DFT results

1. tetragonal Ba$_{2}$TaSnO$_{6}$ in P4/mmm: SevenNet-l3i5 (machine-learned potential) volume 15.4 Å³ per atom
2. KBaFeO3 in Cmce: PBE+U volume 18.5 Å³ per atom; vs observed: volume = 17.81 Å³/atom (diffraction)
3. sulvanite (Cu$_{3}$VS$_{4}$): GGA-PBE volume 20.0 Å³ per atom; vs observed: volume = 19.59 Å³/atom (diffraction)
4. tetragonal Ge$_{3}$Si in P$\bar{4}$m2: PET-OMat-S (machine-learned potential) volume 22.9 Å³ per atom
5. cubic Cu$_{3}$Ge (copper germanide) in Pm$\bar{3}$m: GGA-PBE volume 13.0 Å³ per atom
6. orthorhombic HoFeGe in Pnma: GGA-PBE volume 17.9 Å³ per atom
7. tetragonal IrO$_{2}$ (iridium oxide) in P4$_{2}$/mnm, -1% (110) biaxial strain: PET-MAD-S 1.6 (machine-learned potential) volume 10.5 Å³ per atom; vs observed: unstrained IrO2 (P42/mnm): volume = 10.68 Å³/atom (diffraction)
8. cubic MgZnGa$_{4}$O$_{8}$ in F$\bar{4}$3m, +2.4% (110) biaxial strain: GGA-PBE volume 11.2 Å³ per atom